Crystal  Space group  System  expt.  Theory  Remark  Result
Co₂PdPtNi₅  P1  -  -  DFT (r2SCAN)  -  lattice parameter a 3.629 Å; length of lattice vector b 5.673 Å; lattice parameter c 5.710 Å; volumetric mass density 11.20 g/cm³; mean nearest-neighbour distance 2.472 Å
Zr₄RuAlC₂  P6̄m2  at 8 GPa  -  DFT (r2SCAN)  -  lattice parameter a 3.227 Å; lattice parameter c 13.93 Å; volumetric mass density 6.833 g/cm³; mean nearest-neighbour distance 2.418 Å; d_min(Ru–first shell) 2.756 Å; maximum first-shell bond length around ruthenium 2.756 Å
AsSb₅  Cm  -1.6% biaxial strain in the (001) plane  -  r2SCAN+D3(BJ)  -  lattice parameter a 11.90 Å; length of lattice vector b 4.045 Å; lattice parameter c 8.809 Å; volumetric mass density 6.056 g/cm³; mean nearest-neighbour distance 2.766 Å; d_min(As–first shell) 2.669 Å
KRuBi₂O₆  R3  -1.2% biaxial strain in the (0001) plane  -  DFT-PBEsol  -  lattice parameter a 5.697 Å; lattice parameter c 15.88 Å; volumetric mass density 7.300 g/cm³; mean nearest-neighbour distance 2.076 Å; d_min(Bi–first shell) 2.207 Å; maximum first-shell bond length around bismuth 2.466 Å
SnSi₄C  P3m1  -3% biaxial strain in the (0001) plane  -  r2SCAN+rVV10  -  lattice parameter a 3.302 Å; lattice parameter c 21.88 Å; volumetric mass density 3.908 g/cm³; mean nearest-neighbour distance 2.159 Å; d_min(Sn–first shell) 2.345 Å; maximum first-shell bond length around tin 2.645 Å
O₂IF  Cc  -  -  HSE06+D3  doubtful: two programs disagree under rev-vdW-DF2  lattice parameter a 8.254 Å
ScAuTe₂  R3̄m  -  -  DFT (r2SCAN)  -  lattice parameter a 4.220 Å; lattice parameter c 20.55 Å; volumetric mass density 7.811 g/cm³; mean nearest-neighbour distance 2.973 Å
Rh₄Ni₅  I4/mmm  -  -  DFT (r2SCAN)  -  lattice parameter a 7.797 Å; lattice parameter c 3.627 Å; volumetric mass density 10.62 g/cm³; mean nearest-neighbour distance 2.554 Å
MgScAl₆  P4/mmm  -1% biaxial strain in the (001) plane  -  DFT (r2SCAN)  -  lattice parameter a 5.736 Å; volumetric mass density 2.836 g/cm³; mean nearest-neighbour distance 2.861 Å; relative change in the (001) interplanar spacing 0.468 %
RuNiAl2  P4/mmm  -  -  DFT (r2SCAN)  -  lattice parameter a 4.074 Å; lattice parameter c 3.011 Å; volumetric mass density 7.102 g/cm³; mean nearest-neighbour distance 2.533 Å; d_min(Ni–first shell) 2.533 Å; maximum first-shell bond length around nickel 2.533 Å
Ag₆AsPS₆  R3  at 1 GPa  -  DFT (r2SCAN)  -  lattice parameter a 10.56 Å; lattice parameter c 9.029 Å; volumetric mass density 5.396 g/cm³; mean nearest-neighbour distance 2.304 Å; d_min(As–first shell) 2.280 Å; maximum first-shell bond length around arsenic 2.280 Å
Cs₂K₂Mg₄Sb₃As  I4mm  -  -  hybrid DFT (HSE06)  -  lattice parameter a 6.805 Å; lattice parameter c 17.46 Å; volumetric mass density 3.619 g/cm³; mean nearest-neighbour distance 3.106 Å
CoGa₂S₄  I4̄  spins parallel  CoGa2S4 (α, I-4): a = 5.254, c = 10.393 Å  DFT-PBEsol  -  lattice parameter a 5.176 Å; lattice parameter c 10.31 Å; volumetric mass density 3.926 g/cm³; mean nearest-neighbour distance 2.246 Å
SnInSbTe₄  -  two-dimensional (2D) nanosheet  -  DFT (r2SCAN)  -  lattice parameter a 4.344 Å; mean nearest-neighbour distance 3.028 Å; thickness between the outermost atoms 10.83 Å
Ag₃AsSe₃  R3c  +1.5% biaxial strain in the (0001) plane  unstrained Ag3AsSe3 (R3c): a = 11.299, c = 8.759 Å (diffraction)  DFT (r2SCAN)  -  lattice parameter a 11.54 Å; lattice parameter c 8.754 Å; volumetric mass density 6.270 g/cm³; mean nearest-neighbour distance 2.494 Å; d_min(Ag–first shell) 2.571 Å; maximum first-shell bond length around silver 2.837 Å
AgCu₄NiSn₂  Pm  -1% biaxial strain in the (010) plane  -  DFT (r2SCAN)  -  lattice parameter a 5.432 Å; length of lattice vector b 4.380 Å; lattice parameter c 5.476 Å; volumetric mass density 9.445 g/cm³; mean nearest-neighbour distance 2.595 Å; d_min(Ag–first shell) 2.611 Å
tetragonal SrHfO₃  I4/mcm  -0.75% uniaxial strain along [110]  unstrained SrHfO3 (orthorhombic perovskite, Pnma): density 7.6 g/cm³  hybrid DFT (HSE06)  -  lattice parameter a 5.712 Å; lattice parameter c 8.268 Å; volumetric mass density 7.734 g/cm³; mean nearest-neighbour distance 2.172 Å; d_min(Hf–first shell) 2.056 Å; maximum first-shell bond length around hafnium 2.070 Å
Cu₂ZnSi₂  C2/m  -2% biaxial strain in the (001) plane  -  DFT (r2SCAN)  -  lattice parameter a 5.043 Å; length of lattice vector b 6.268 Å; lattice parameter c 4.709 Å; volumetric mass density 5.739 g/cm³; mean nearest-neighbour distance 2.385 Å; d_min(Cu–first shell) 2.355 Å
RbGeO  I4/mmm  -  -  DFT (r2SCAN)  -  lattice parameter a 4.065 Å; lattice parameter c 19.27 Å; volumetric mass density 3.631 g/cm³; mean nearest-neighbour distance 2.141 Å; d_min(Ge–first shell) 1.763 Å; maximum first-shell bond length around germanium 1.763 Å
Zr₄GaSi  I422  at 6 GPa  -  DFT (r2SCAN)  -  lattice parameter a 6.552 Å; lattice parameter c 5.308 Å; volumetric mass density 6.745 g/cm³; mean nearest-neighbour distance 2.759 Å; d_min(Si–first shell) 2.654 Å; maximum first-shell bond length around silicon 2.811 Å
In₂AlPAs₂  Imm2  -  -  DFT-PBEsol  -  lattice parameter a 4.144 Å; length of lattice vector b 4.162 Å; lattice parameter c 17.63 Å; volumetric mass density 4.776 g/cm³; mean nearest-neighbour distance 2.513 Å
Au₂AgSn₄  R3̄m  -  -  DFT (r2SCAN)  -  lattice parameter a 4.550 Å; lattice parameter c 28.16 Å; volumetric mass density 9.638 g/cm³; mean nearest-neighbour distance 2.827 Å; d_min(Ag–first shell) 2.794 Å; maximum first-shell bond length around silver 2.952 Å
TaWMoN3  R3  -  -  DFT (r2SCAN)  -  lattice parameter a 4.970 Å; lattice parameter c 17.35 Å; volumetric mass density 13.50 g/cm³; mean nearest-neighbour distance 2.186 Å; d_min(N–first shell) 2.180 Å; maximum first-shell bond length around nitrogen 2.219 Å
ZrTi₂Zn₃  P4/mmm  -  -  DFT-PBEsol  -  lattice parameter a 3.153 Å; lattice parameter c 9.549 Å; volumetric mass density 6.701 g/cm³; mean nearest-neighbour distance 2.707 Å